* pyrophanite (manganese metatitanate) (space group R-3), under biaxial strain of -1.5% in the (0001) plane: r²SCAN lattice parameter along the a axis 5.046 angstrom, lattice constant c 14.42 angstrom, mass per unit volume 4.726 g cm⁻³, average nearest-neighbor distance 1.916 angstrom, shortest O–neighbor distance in the first coordination shell 1.876 angstrom, longest O bond length in the first coordination shell 2.229 angstrom; vs experimental value: unstrained MnTiO3 (pyrophanite, R-3): density = 4.54 g/cm³ (specific gravity of mineral); unstrained MnTiO3 (pyrophanite, ilmenite type, R-3): a = 5.155, c = 14.18 Å (298 K, X-ray diffraction)
* HfTi2VSi4 (space group Pmm2), at 4 GPa: r²SCAN lattice parameter along the a axis 3.552 angstrom, b-axis lattice constant 7.351 angstrom, lattice constant c 4.514 angstrom, mass per unit volume 6.164 g cm⁻³, average nearest-neighbor distance 2.544 angstrom, shortest Ti–neighbor distance in the first coordination shell 2.496 angstrom
* PtPdS₄ (space group P2₁/c): rev-vdW-DF2 lattice parameter along the a axis 7.731 angstrom, b-axis lattice constant 5.471 angstrom, lattice constant c 5.559 angstrom, mass per unit volume 6.075 g cm⁻³, average nearest-neighbor distance 2.194 angstrom, conventional unit cell angle β 92.56 deg
* MgAl2ZrO6 (space group R32): GGA-PBE lattice parameter along the a axis 5.147 angstrom, lattice constant c 12.65 angstrom, mass per unit volume 4.558 g cm⁻³, average nearest-neighbor distance 1.924 angstrom
* L21 Cu₂NiSn: GGA-PBEsol lattice parameter along the a axis 5.978 angstrom, mass per unit volume 9.468 g cm⁻³, average nearest-neighbor distance 2.589 angstrom; vs experimental value: a = 5.958 Å (Cu2MnAl type)
* BaSrRu2O6 (space group Imm2): GGA-PBEsol lattice parameter along the a axis 5.577 angstrom, b-axis lattice constant 7.869 angstrom, lattice constant c 5.615 angstrom, mass per unit volume 7.050 g cm⁻³, average nearest-neighbor distance 2.101 angstrom
* ordered Hf₀.₅Zr₀.₅Si (space group P2₁/c), +3% [001] uniaxial strain: GGA-PBEsol lattice parameter along the a axis 6.417 angstrom, b-axis lattice constant 6.826 angstrom, lattice constant c 6.646 angstrom, mass per unit volume 7.855 g cm⁻³, average nearest-neighbor distance 2.562 angstrom, shortest Hf–neighbor distance in the first coordination shell 2.696 angstrom
* Be₄TaCr (space group P6₃/mmc): GGA-PBE lattice parameter along the a axis 4.415 angstrom, lattice constant c 14.53 angstrom
* Pb₃ZrTi₂O₉ (space group P4mm), under biaxial strain of +2.25% in the (001) plane: GGA-PBE lattice parameter along the a axis 4.010 angstrom, lattice constant c 13.04 angstrom, mass per unit volume 7.542 g cm⁻³, average nearest-neighbor distance 2.055 angstrom, shortest Zr–neighbor distance in the first coordination shell 1.952 angstrom, longest Zr bond length in the first coordination shell 2.078 angstrom
* PrMn₂ZnP₃ (space group Cmcm): GGA-PBE lattice parameter along the a axis 4.021 angstrom, b-axis lattice constant 6.932 angstrom, lattice constant c 19.86 angstrom
* Sr₃ZrHfTiO₉ (space group Amm2), under biaxial strain of +0.75% in the (100) plane: r²SCAN lattice parameter along the a axis 4.047 angstrom, b-axis lattice constant 5.776 angstrom, lattice constant c 17.38 angstrom, mass per unit volume 5.923 g cm⁻³, average nearest-neighbor distance 2.138 angstrom, shortest Ti–neighbor distance in the first coordination shell 1.948 angstrom
* LaScSi₂O₇ (space group C2), at a pressure of 4 GPa: GGA-PBEsol lattice parameter along the a axis 6.884 angstrom, b-axis lattice constant 8.625 angstrom, lattice constant c 4.631 angstrom, mass per unit volume 4.314 g cm⁻³, average nearest-neighbor distance 1.728 angstrom, shortest La–neighbor distance in the first coordination shell 2.316 angstrom
* orthorhombic tridymite (silicon(IV) oxide) (space group C222₁): GGA-PBE lattice parameter along the a axis 5.044 angstrom, b-axis lattice constant 8.923 angstrom, lattice constant c 8.378 angstrom, mass per unit volume 2.116 g cm⁻³, average nearest-neighbor distance 1.620 angstrom, shortest Si–neighbor distance in the first coordination shell 1.616 angstrom; vs experimental value: a = 5.034, b = 8.755, c = 8.212 Å (diffraction, on the paper's own axes), density = 2.26 g/cm³ (α-tridymite)
* CuHg₃S₄ (space group Pmm2), under biaxial strain of -2% in the (010) plane: GGA-PBEsol lattice parameter along the a axis 3.898 angstrom, b-axis lattice constant 8.242 angstrom, lattice constant c 5.579 angstrom, mass per unit volume 7.352 g cm⁻³, average nearest-neighbor distance 2.378 angstrom, shortest S–neighbor distance in the first coordination shell 2.245 angstrom
* ordered Sn₀.₈Ge₀.₂S₀.₆Te₀.₄ (space group R3m): GGA-PBE lattice parameter along the a axis 4.226 angstrom, lattice constant c 52.68 angstrom, mass per unit volume 5.495 g cm⁻³, average nearest-neighbor distance 2.897 angstrom, shortest S–neighbor distance in the first coordination shell 2.727 angstrom, longest S bond length in the first coordination shell 3.075 angstrom
* TiPtNi₂Si₄ (space group Pm), at a pressure of 10 GPa: DFT-LDA lattice parameter along the a axis 5.578 angstrom, b-axis lattice constant 2.876 angstrom, lattice constant c 6.245 angstrom, mass per unit volume 7.834 g cm⁻³, average nearest-neighbor distance 2.334 angstrom